{"formula": "TlCs4IBr4", "sg": "No. 12", "xc": "DFT (PBE)", "calculated direct gap E_g^dir [eV]": 3.87}
{"formula": "antifluorite SnCa2", "xc": "HSE06 hybrid DFT", "calculated direct gap E_g^dir [eV]": 1.22, "expt.": "SnCa2 (Pnma): band gap 0.9 eV (298 K)"}
{"formula": "CuS2Cl6", "sg": "P-1", "xc": "r2SCAN+rVV10", "calculated direct gap E_g^dir [eV]": 0.88}
{"formula": "Sn2P2S6", "sg": "No. 9", "xc": "HSE06 hybrid DFT", "calculated direct gap E_g^dir [eV]": 2.98}
{"formula": "La2Si2O7", "sg": "No. 12", "xc": "HSE06 hybrid DFT", "calculated direct gap E_g^dir [eV]": 6.31}
{"formula": "Pb2GeSiO6", "sg": "No. 148", "xc": "HSE06 hybrid DFT", "calculated direct gap E_g^dir [eV]": 4.30}
{"formula": "monoclinic Cu2SiS3", "xc": "r2SCAN meta-GGA", "calculated direct gap E_g^dir [eV]": 1.61, "expt.": "band gap 2.56 eV (powder)"}
{"formula": "Hf4Zn3O9F4", "sg": "No. 146", "xc": "HSE06 hybrid DFT", "calculated direct gap E_g^dir [eV]": 5.40, "density [g cm⁻³]": 7.96, "formation energy with respect to competing phases [meV atom⁻¹]": 74}
{"formula": "Hf3Li2O7", "sg": "No. 2", "xc": "HSE06 hybrid DFT", "calculated direct gap E_g^dir [eV]": 5.98, "calculated band gap with SOC [eV]": 5.90, "density [g cm⁻³]": 7.74, "formation energy with respect to competing phases [meV atom⁻¹]": 104}
{"formula": "Ga5Na3O9", "sg": "No. 5", "xc": "r2SCAN meta-GGA", "calculated direct gap E_g^dir [eV]": 3.10}
{"formula": "TaTlO2I2", "sg": "No. 123", "xc": "HSE06 hybrid DFT", "calculated direct gap E_g^dir [eV]": 2.44}
{"formula": "LuBiB2O6", "sg": "No. 11", "xc": "HSE06 hybrid DFT", "calculated direct gap E_g^dir [eV]": 5.10}
{"formula": "Mn13Na10P12", "sg": "No. 25", "xc": "r2SCAN meta-GGA", "calculated direct gap E_g^dir [eV]": 0.50}
{"formula": "ScTeCl", "sg": "Pmmn", "xc": "HSE06 hybrid DFT", "calculated direct gap E_g^dir [eV]": 1.37}
{"formula": "ZrSrO3", "sg": "No. 127", "xc": "HSE06 hybrid DFT", "calculated direct gap E_g^dir [eV]": 5.06}
{"formula": "CdRb2O2", "sg": "No. 60", "xc": "HSE06 hybrid DFT", "calculated direct gap E_g^dir [eV]": 2.71}
{"formula": "Ta3Te2Cl5", "sg": "No. 2", "xc": "HSE06 hybrid DFT", "calculated direct gap E_g^dir [eV]": 0.47}
{"formula": "Ti2ScAgSe6", "sg": "No. 162", "xc": "HSE06 hybrid DFT", "calculated direct gap E_g^dir [eV]": 0.99}
{"formula": "SnLi8O6", "sg": "No. 148", "xc": "HSE06 hybrid DFT", "calculated direct gap E_g^dir [eV]": 5.96}
{"formula": "BiSrKF6", "sg": "No. 174", "xc": "HSE06 hybrid DFT", "calculated direct gap E_g^dir [eV]": 6.88, "density [g cm⁻³]": 5.56, "formation energy with respect to competing phases [meV atom⁻¹]": 16}
{"formula": "CuPt-ordered GaAlAs2", "sg": "R3m", "xc": "r2SCANh", "calculated direct gap E_g^dir [eV]": 1.85, "density [g cm⁻³]": 4.51, "formation energy with respect to competing phases [meV atom⁻¹]": 4}
{"formula": "ZrCu3LiSe4", "sg": "No. 215", "xc": "HSE06 hybrid DFT", "calculated direct gap E_g^dir [eV]": 2.89}
{"formula": "LiAlP2", "sg": "P-421m", "xc": "r2SCANh", "calculated direct gap E_g^dir [eV]": 2.29, "density [g cm⁻³]": 2.15, "formation energy with respect to competing phases [meV atom⁻¹]": 191}
{"formula": "FeKTe2", "sg": "No. 119", "xc": "HSE06 hybrid DFT", "calculated direct gap E_g^dir [eV]": 1.06}
{"formula": "Mn5O8(OH)2", "sg": "Cm", "xc": "PBE+U", "calculated direct gap E_g^dir [eV]": 0.29}
{"formula": "BiTlO2", "sg": "No. 11", "xc": "r2SCAN meta-GGA", "calculated direct gap E_g^dir [eV]": 2.48}
{"formula": "NiLaF7", "sg": "No. 4", "xc": "r2SCAN meta-GGA", "calculated direct gap E_g^dir [eV]": 2.20}
{"formula": "natisite-type TiLi2SiO5", "xc": "DFT (PBEsol)", "calculated direct gap E_g^dir [eV]": 3.70}
{"formula": "HoScO2Br2", "sg": "P2/c", "xc": "HSE06 hybrid DFT", "remark": "4f levels left out", "calculated direct gap E_g^dir [eV]": 4.56}
{"formula": "AgSiBO4", "sg": "R-3m", "xc": "HSE06 hybrid DFT", "calculated direct gap E_g^dir [eV]": 4.26}
{"formula": "Sr9P5N12", "sg": "C2/m", "xc": "HSE06 hybrid DFT", "calculated direct gap E_g^dir [eV]": 1.87, "density [g cm⁻³]": 4.53, "formation energy with respect to competing phases [meV atom⁻¹]": 29}
{"formula": "MgZn(CN2)2", "sg": "C2/m", "xc": "HSE06 hybrid DFT", "calculated direct gap E_g^dir [eV]": 4.41, "density [g cm⁻³]": 3.25}